Computed values

r²SCAN+rVV10 run on C18H30N4S2 (P-1, #2) finished: mean atomic volume = 9 Å³/atom
r2SCAN run on Mg3Ni2Sn3 (Cmcm, #63) finished: mean atomic volume = 20 Å³/atom
r2SCAN run on CsKRe2O8 (R-3m, #166) finished: mean atomic volume = 19 Å³/atom
r2SCAN run on YZrSi (P4/nmm) finished: mean atomic volume = 23 Å³/atom
r²SCAN+U run on MgSc2MoO6 (P1, #1) finished: mean atomic volume = 11 Å³/atom
r2SCAN run on Fe14AlSi (P4/mmm) finished: mean atomic volume = 12 Å³/atom
r2SCAN run on Cs3Pb2P7O21 (P-1) finished: mean atomic volume = 16 Å³/atom; vs experiment: volume 16.29 Å³/atom (diffraction)
r²SCAN+rVV10 run on La5Sb2NSe (P4/mmm, #123) finished: mean atomic volume = 30 Å³/atom
r²SCAN+U+rVV10 run on RbTl2VI6 (R3, #146) finished: mean atomic volume = 43 Å³/atom
r²SCAN+rVV10 run on Cu2WTe4 (I-42m) finished: mean atomic volume = 28 Å³/atom
r2SCAN run on YCu5Al (Pnma, #62) finished: mean atomic volume = 14 Å³/atom
r2SCAN run on NaTlP2O7 (P-1, #2) finished: mean atomic volume = 13 Å³/atom
r2SCAN run on Cs3BaPb2F9 (P-3m1) finished: mean atomic volume = 24 Å³/atom
r2SCAN run on ScNb2Mn9 (C2/m, #12) finished: mean atomic volume = 15 Å³/atom
r2SCAN run on Hf2NiPt (Amm2, #38) finished: mean atomic volume = 17 Å³/atom
r2SCAN run on Sr3ZnRu2O9 (P-3m1, #164) finished: mean atomic volume = 12 Å³/atom